Computed values

According to MACE-MPA-0 (machine-learned potential), Ge2N2O [Cmc21] has a softest optical mode frequency at q = 0 (negative if unstable) of 125.2 1/cm.
According to DFT (r2SCAN), InAlNSb [Cm] (remark: doubtful) has an electronic DOS in a window of about ±0.2 eV centered on the Fermi energy of 0.208 states/eV per atom.
At the DFT (PBEsol) level, rhombohedral CdHgSTe [R3m] shows an a-axis length of 4.375 angstrom, a unit-cell parameter c of 21.48 angstrom, a density of 6.615 g/cm3 and an average distance from each atom to its closest neighbor of 2.602 angstrom.
According to PET-MAD-S 1.6 (machine-learned potential), tetragonal MgHgS₂ [P4/mmm] has a volume per atom of 19.7 A^3/atom.
According to PET-OMat-S (machine-learned potential), tetragonal HfGeO₄ [I4̄m2] (with the lattice vectors of HfTiO₄) has a shear modulus (VRH average) of 60.35 GPa, an E_VRH of 159.8 GPa, a single-crystal elastic constant C11 of 264.0 GPa, a single-crystal elastic constant C12 of 80.58 GPa, a single-crystal elastic constant C13 of 110.2 GPa and a single-crystal elastic constant C33 of 229.3 GPa.
According to DFT (PBEsol), Pt8GeSi7 [Pm] (+1.5% biaxial strain in the (100) plane) has an electronic DOS in a window of about ±0.4 eV centered on the Fermi energy of 0.262 states/eV per atom, an E_strain of 5.961 meV atom⁻¹ and a half-trace of the in-plane stress tensor (compression negative) of 4.089 GPa.
According to DFT (PBEsol), cubic RbGeBr3 [Pm-3m] has a volume per atom of 32.3 A^3/atom. When RbGeBr3 (Pna21) is measured, the volume is 34.80 Å³/atom (diffraction).
According to PBE+U, monoclinic Rb₂Ag₄Co₂O₅ [P2₁/c] has a volume per atom of 22.0 A^3/atom.